{"compound": "BaPbTi2O6", "space_group": "#25", "system": "in the unit cell of BaPbZr2O6", "method": "DFT-HSE06", "calculated energy band gap [eV]": 3.1}
{"compound": "Sr2FeBiO6", "space_group": "P4/mmm", "system": "on the lattice of Sr2FeNbO6", "method": "DFT-PBEsol", "density of states N(E) averaged over approximately E_F ± 0.2 eV [states/eV per atom]": 0.393, "spin polarization near the Fermi level [%]": -63.32, "maximum site-projected spin moment [μ_B]": 2.833}
{"compound": "YSc2InN4", "space_group": "#139", "system": "+1.5% uniaxial deformation along [100]", "method": "DFT-PBEsol", "remark": "without LO-TO splitting", "highest optical phonon frequency at Γ [cm⁻¹]": 546}
{"compound": "MoVS3Se", "space_group": "#156", "method": "WC", "density of states N(E) averaged over approximately E_F ± 0.2 eV [states/eV per atom]": 0.429, "spin polarization near the Fermi level [%]": -31.36, "maximum site-projected spin moment [μ_B]": 0.458}
{"compound": "Ba3SiO", "space_group": "#221", "method": "DFT-r2SCAN", "E_f [eV/atom]": -1.3}
{"compound": "Al3B5N8", "space_group": "#5", "system": "-1.5% isotropic strain within the (100) plane", "method": "rev-vdW-DF2", "total energy per atom referenced to zero strain [meV atom⁻¹]": 7.117, "mean biaxial stress (tension positive) [GPa]": -8.452}
{"compound": "Sr4Mn9O17", "space_group": "#5", "method": "DFT-r2SCAN", "maximum site-projected spin moment [μ_B]": 4.240}
{"compound": "HfZrN2O", "space_group": "#8", "system": "+1.5% isotropic strain within the (010) plane", "method": "DFT-PBEsol", "V/N [Å³/atom]": 12}
{"compound": "FePt2Co", "space_group": "#123", "method": "DFT (LDA)", "remark": "doubtful: it includes the strain energy of another functional's geometry", "E_f [eV/atom]": -0.1}
{"compound": "alpha-PbO2-type TiO2", "system": "-1.5% isotropic strain within the (001) plane", "method": "DFT-PBEsol", "maximum first-shell bond length around oxygen [Å]": 2.050, "ε_zz (z normal to the (001) plane) [%]": 1.340}
{"compound": "orthorhombic FeS2", "method": "HSE03", "calculated energy band gap [eV]": 2.0}
{"compound": "Li2TaNbO6", "space_group": "#148", "system": "-3% isotropic strain within the (0001) plane", "method": "MACE-MPA-0 (machine-learned potential)", "V/N [Å³/atom]": 11}
{"compound": "Lu6Cr6Mn17", "space_group": "Fm-3m", "method": "DFT-PBE", "total magnetic moment per atom [Bohr magnetons per atom]": 0.6}
{"compound": "HfVS4", "system": "sheet, +1.6% uniaxial strain in its plane, at right angles to a shortest lattice vector", "method": "DFT (LDA)", "density of states N(E) averaged over approximately E_F ± 0.2 eV [states/eV per atom]": 0.531, "spin polarization near the Fermi level [%]": 62.27, "maximum site-projected spin moment [μ_B]": 0.821}
{"compound": "VMoBr6", "space_group": "#162", "method": "rVV10", "total magnetic moment per atom [Bohr magnetons per atom]": 0.5}
{"compound": "ScAu2CrO4", "space_group": "#164", "method": "DFT-r2SCAN", "remark": "doubtful: it includes the strain energy of another functional's geometry", "E_f [eV/atom]": -2.0}
{"compound": "BaSnF6", "space_group": "R-3", "system": "-0.75% biaxial strain in the (0001) plane", "method": "HSE06@PBE", "calculated min. direct gap [eV]": 7.754}
{"compound": "CoPtNi6Si8", "space_group": "#6", "system": "at 5 GPa", "method": "DFT-PBEsol", "density of states N(E) averaged over approximately E_F ± 0.4 eV [states/eV per atom]": 0.269}
{"compound": "HfPt3Se8", "system": "sheet", "method": "DFT-PBEsol", "unit cell dimension a [Å]": 3.705, "lattice parameter b [Å]": 12.40, "average nearest-neighbor distance [Å]": 2.518, "distance between the outermost atomic planes [Å]": 3.188, "shortest Hf–X distance (X in the first shell) [Å]": 2.655, "maximum first-shell bond length around hafnium [Å]": 2.664}
{"compound": "GaP", "method": "PBE+D3(BJ)", "ν_H": 0.256, "Vickers hardness (empirical model) [GPa]": 7.592, "v_L (polycrystal) [km/s]": 6.151, "transverse elastic wave velocity in the polycrystal [km/s]": 3.525, "Debye temperature from elastic constants [K]": 424.9, "observed": "Poisson's ratio 0.244 (isotropic average of measured elastic constants), Knoop hardness 8.24 GPa, longitudinal speed of sound 6.32 km/s (298 K), transverse speed of sound 3.75 km/s, Debye temperature 445 K (zincblende)"}
{"compound": "NiCuSe2S2", "space_group": "#10", "system": "+1% uniaxial deformation along [001]", "method": "DFT-PBE", "density of states N(E) averaged over approximately E_F ± 0.2 eV [states/eV per atom]": 0.579}
{"compound": "W2Mo3", "space_group": "#12", "method": "DFT-PBEsol", "V/N [Å³/atom]": 15}
{"compound": "Li2H2SbCl", "space_group": "#6", "system": "at 5 GPa", "method": "DFT-PBE", "V/N [Å³/atom]": 14}
{"compound": "HfNbGe2O8", "space_group": "P-4m2", "system": "at 1.5 GPa", "method": "DFT-PBE", "density of states N(E) averaged over approximately E_F ± 0.4 eV [states/eV per atom]": 0.177}